Simulation summary

With optB86b-vdW, we obtain for neutral V(Ta) in Ta₂Mo₃ (space group R3̄m, #166) (35-atom cell, Ta-rich) (remark: doubtful: it includes the strain energy of another functional's geometry) a formation energy of 4.54 eV.
With HSE06, we obtain for Si(Sb) (8-fold site) in CaZn₂Sb₂ (space group Amm2, #38) (1 in 12) (remark: doubtful: it includes the strain energy of another functional's geometry) a substitution energy of 1.33 eV.
With PBEsol, we obtain for SrGa₅ (space group P6/mmm, #191) a volume of 20.3 Å³ per atom.
With r2SCAN, we obtain for Si2C (space group P2/m) a density of states within about 0.4 eV of the Fermi level of 0.104 states/eV per atom.
With HSE06, we obtain for neutral In(As) in ordered InAs₀.₂₅Sb₀.₇₅ (space group I4̄2m, #121) (32-atom cell) a computed gap between filled and empty levels of 0.000 eV.
With r2SCAN+rVV10, we obtain for Zr(Al) in triiron aluminide (Fe₃Al) (space group Fm3̄m, #225) (1 in 8) a substitution energy of 0.91 eV.
Calculations on Mg₃IrAu₂ (space group P4/mmm, #123) with r2SCAN+SOC (remark: doubtful: it includes the strain energy of another functional's geometry) yield a formation energy of -0.52 eV per atom.
Calculations on Mg2Zn6S2Te5I (space group Cm) (middle pair) with HISS yield a computed gap between filled and empty levels of 1.956 eV.
With HSE12, we obtain for a (010) film of Ti₅In (about 12 Å thick, with Nb for the outermost Ti) a density of states within about 0.2 eV of the Fermi level of 0.835 states/eV per atom.
Calculations on NaFeS₂O₈ (space group C2/m, #12) with r2SCAN+rVV10 (remark: not the ground state) yield a largest spin moment on one atom of 4.089 μB.
Calculations on Sr2RhGa (space group R3m) with MACE-MPA-0 (machine-learned potential) yield an elastic constant C44 of 6.97 GPa, a Poisson's ratio (Hill average) of 0.323, a longitudinal speed of sound in a polycrystal of 2.928 km/s, a transverse speed of sound in a polycrystal of 1.496 km/s and an elastic Debye temperature of 155.6 K.
With r2SCAN, we obtain for Zr₂NbAu (space group P4/mmm, #123) a lattice constant a of 3.446 Å and a lattice constant c of 6.727 Å.
With PBEsol, we obtain for the (101) Pu₂Pd₂In surface (space group P4/mbm, #127) (5.2 Å film) (remark: not the ground state) a magnetic moment of 2.31 μB per atom.
With PET-MAD-S 1.6 (machine-learned potential), we obtain for Al₇GaN₄P₄ (space group P1, #1) a shear modulus (Hill average) of 76.44 GPa, a Young's modulus (Hill average) of 191.4 GPa, a highest zone-centre vibration of the computed cell of 658.7 cm⁻¹, an energy of mixing from Ga2NP and Al2NP in the Cm structure of 17.95 meV/atom, a Poisson's ratio (Hill average) of 0.252 and a Vickers hardness (empirical estimate) of 11.54 GPa.
With PBEsol, we obtain for TiVN (space group P21/c) a volume of 11.0 Å³ per atom.
With PBEsol, we obtain for In₃Se₂ (space group Fdd2, #43) an elastic Debye temperature of 168.7 K.
With MACE-MPA-0 (machine-learned potential), we obtain for indium phosphate (InPO₄) (space group I4̄, #82) a bulk modulus of 18 GPa. When InPO4 (Cmcm) is measured, the bulk modulus is 97 GPa (powder, synchrotron XRD in a diamond anvil cell).
With MACE-MPA-0 (machine-learned potential), we obtain for the (112̄0) In₂Al₂AsSb₃ surface (space group P3m1, #156) (11.0 Å film) a surface energy of 0.41 J/m².
Calculations on Te substituting for S in CuAlS2 (space group P-4m2) (1 in 32) with PBEsol yield a substitution energy of 1.55 eV.
Calculations on the (100) Hf₂Au₃ surface (space group P4/nmm, #129) (3.5 Å film) with r2SCAN yield a density of states within about 0.2 eV of the Fermi level of 0.800 states/eV per atom.
Calculations on In(Al) in L12 uranium trialuminide (1 in 24) with r2SCAN (remark: not the ground state) yield a density of states within about 0.4 eV of the Fermi level of 0.725 states/eV per atom, a spin polarisation near the Fermi level of 42.06 %, a net spin moment of the cell of 21.16 μB and a largest spin moment on one atom of 2.294 μB.
With r2SCAN, we obtain for Mn₄Co₅Ni (space group P4/mmm, #123) a density of states within about 0.4 eV of the Fermi level of 0.824 states/eV per atom, a spin polarisation near the Fermi level of 13.82 % and a largest spin moment on one atom of 3.278 μB.
With r2SCAN+D3(BJ)+SOC, we obtain for Pt₅Cu₆Zn (space group Immm, #71) a density of states within about 0.4 eV of the Fermi level of 0.590 states/eV per atom.
Calculations on TaMo₂Si₆ (space group C2/m, #12) with MACE-MPA-0 (machine-learned potential) yield a bulk modulus of 235 GPa.
With r2SCAN, we obtain for La8Sb2Se5S (space group Cm) (far pair) a shortest distance between the two S atoms of 6.159 Å.
Calculations on Pb₄O₂SBr₂ (space group C2/m, #12) with LDA yield a hole mass (harmonic mean over directions) of 1.388 m_e.
With r2SCAN, we obtain for Cl(I) (next to 2 Mg and 1 Sr) in a sheet of SrMg₂I₆ (1 in 18) a substitution energy of -0.92 eV.
With HSE06, we obtain for Zr₂PtAu₃ (space group P4mm, #99) a density of states within about 0.4 eV of the Fermi level of 0.280 states/eV per atom.
Calculations on LiBaP (space group P6₃/mmc, #194) with MACE-MPA-0 (machine-learned potential) yield a volume of 25.5 Å³ per atom.
With SevenNet-l3i5 (machine-learned potential), we obtain for a neutral Ca interstitial in CaPt3Cu2 (space group P6/mmm) (36-atom cell, from the pure elements) a formation energy of -0.41 eV.
Calculations on a sheet of Mo₂SSeTe₂ with r2SCAN (remark: doubtful) yield an electron affinity of 4.02 eV.
With HSE06, we obtain for neutral V(Ir) in ZrTa₂Ir₂Ga₂ (space group R3̄m, #166) (28-atom cell) a density of states within about 0.4 eV of the Fermi level of 0.389 states/eV per atom.